| Compound | Symmetry | Theory | Mean atomic volume [Å³ per atom] | measured |
|---|---|---|---|---|
| Na₄TaNb₃Se₆Te₂ | #8 | SevenNet-l3i5 (machine-learned potential) | 22.1 | - |
| Co5PtAl8 | P2/m | PET-OMat-S (machine-learned potential) | 13.4 | - |
| Rh₂PtAl₄ | #12 | HSE06 | 14.7 | - |
| Ag₂N₂C₂SO | #6 | SevenNet-l3i5+D3(BJ) (machine-learned potential) | 16.9 | - |
| Ag₂Te₂Se | #12 | PBEsol | 25.2 | - |
| Ru₂IrCuAl₂ | #123 | PBEsol | 13.1 | - |
| Ag₅Cu | #8 | r2SCAN | 16.4 | - |
| Mo2CoNiGe2 | Pmc21 | PET-OMat-S (machine-learned potential) | 13.5 | - |
| Ti₃Ru | #123 | r2SCAN+SOC | 15.8 | - |
| WMo₂AlN₄ | #156 | r2SCAN | 11.4 | - |
| ErScP2O8 | I-4m2 | PBEsol | 11.1 | - |
| TaSiGe | #42 | HSE06 | 15.2 | - |
| BaCaAsF | #129 | SevenNet-l3i5+D3(BJ) (machine-learned potential) | 26.9 | - |
| Pd₄Cu₃Ga₂ | #164 | r2SCAN | 13.5 | - |
| Cu₂ZnGeS₄ | #42 | HSE06 | 18.8 | - |
| NbCrB₈ | #12 | AM05 | 8.1 | - |
| Ba3Ta2TiO9 | P-3m1 | SevenNet-l3i5 (machine-learned potential) | 13.9 | - |
| Y3Zn | Cmmm | r2SCAN | 28.3 | - |
| La₂Ir₂Al₂Ga | #12 | HISS+SOC | 20.7 | - |
| Pt₆TeSe₅ | #155 | r2SCAN | 19.5 | - |
| Lu5Ir2 | C2/c | r2SCAN | 24.1 | volume = 23.72 Å³/atom (diffraction) |
| Pt₅Cu₆Zn | #71 | PET-OMat-S (machine-learned potential) | 13.7 | - |
| RaFAt | P4/nmm | PBEsol | 31.4 | - |
| CaY₄Pt₅ | #123 | PET-OMAD-S (machine-learned potential) | 20.6 | - |
| Au | R-3m | r2SCAN+SOC | 17.4 | Au (Fm-3m): volume = 16.96 Å³/atom (diffraction) |
| NbMoS₃Se | #6 | rVV10 | 19.8 | - |
| marcasite-type OsTe₂ | - | N12 | 22.4 | OsTe2 (Pa-3): volume = 21.81 Å³/atom (diffraction) |
| Cu₂ZrF₈ | #97 | r2SCAN+D3(BJ)-ATM | 12.6 | - |
| PbCu₂O₃ | #65 | r2SCAN | 13.7 | - |
| CaYSeS | #160 | MACE-MPA-0 (machine-learned potential) | 23.5 | - |
| VNi₂ | #12 | SG4 | 11.0 | VNi2 (Immm): volume = 11.57 Å³/atom (diffraction) |
| Y₄AsP₂Sb | #65 | r2SCAN | 25.1 | - |